First-principles data

Calculations on monoclinic copper germanium sulfide (No. 9) (+1.6% uniaxial strain along [001]) with HSE06 yield a theoretical band gap of 1.17 eV. Measurements on unstrained Cu2GeS3 (Cc) find a band gap of 1.59 eV (exciton photoluminescence).

With HISS+SOC, we obtain for Zr<sub>4</sub>CN<sub>3</sub> (No. 6) (on the lattice of Nb4CN3) a theoretical band gap of 0.00 eV.

Calculations on NbPt<sub>2</sub> (No. 71) (+4.5% shear strain between [100] and [001]) with r2SCAN+D3(BJ)+SOC yield a theoretical band gap of 0.00 eV.

With HSE06, we obtain for BaSr<sub>2</sub>CaO<sub>4</sub> (No. 65) (-2.4% biaxial strain in the (001) plane) a theoretical band gap of 4.18 eV.